Computed values

At the r²SCAN level, chalcopyrite CuInS2 (space group #122) shows a cell volume per atom of 21.2 Å³/atom. As measured, it has a volume of 21.22 Å³/atom (diffraction). At the GFN1-xTB (tight binding) level, SnCSi6 (space group #111) shows a cell volume per atom of 19.7 Å³/atom. At the MACE-MPA-0 (machine-learned potential) level, LuAl3 (space group #194) shows a cell volume per atom of 18.7 Å³/atom. According to PET-OMat-S (machine-learned potential), Ti3Al2N5 (space group #12) has a cell volume per atom of 9.2 Å³/atom. At the EAM (force field) level, Au3Cu (space group #221) shows a cell volume per atom of 15.3 Å³/atom. In the lab, Au3Cu (Pm-3m) shows a volume of 17.07 Å³/atom (diffraction). According to LDA, Cd3F2Br4 (space group I4/mmm) has a cell volume per atom of 28.9 Å³/atom. According to PET-OMAD-S+D3(BJ) (machine-learned potential), ZnSiN2 (space group #160) has a cell volume per atom of 10.3 Å³/atom. According to MACE-MPA-0+D3(BJ) (machine-learned potential), PtS2 (space group #164) (remark: doubtful: it relaxed to a cell whose proportions differ from the given one's by over 8%) has a cell volume per atom of 18.3 Å³/atom. Experiment gives it a volume of 18.26 Å³/atom (diffraction). At the PBEsol level, ε-TaN (space group #189) shows a cell volume per atom of 11.2 Å³/atom. In the lab, it shows a volume of 11.34 Å³/atom (diffraction). At the r²SCAN level, Hg2SeS (space group #115) shows a cell volume per atom of 27.9 Å³/atom. At the PET-MAD-S 1.6 (machine-learned potential) level, Os (space group #63) shows a cell volume per atom of 14.1 Å³/atom. In experiments on Os (P63/mmc), the volume is 13.98 Å³/atom (diffraction). According to rev-vdW-DF2, 1T'-TaTe2 has a cell volume per atom of 26.4 Å³/atom. When it is measured, the volume is 26.32 Å³/atom (diffraction). According to PET-OMAD-S (machine-learned potential), Al2AsSb (space group R3m) has a cell volume per atom of 25.9 Å³/atom. At the PET-MAD-S 1.6 (machine-learned potential) level, GaAlS3 (space group R-3) shows a cell volume per atom of 17.7 Å³/atom. According to PET-OMat-S (machine-learned potential), RhCuAl2 (space group #123) has a cell volume per atom of 13.4 Å³/atom. According to r²SCAN, TiGeO4 (space group Cmmm) has a cell volume per atom of 9.9 Å³/atom.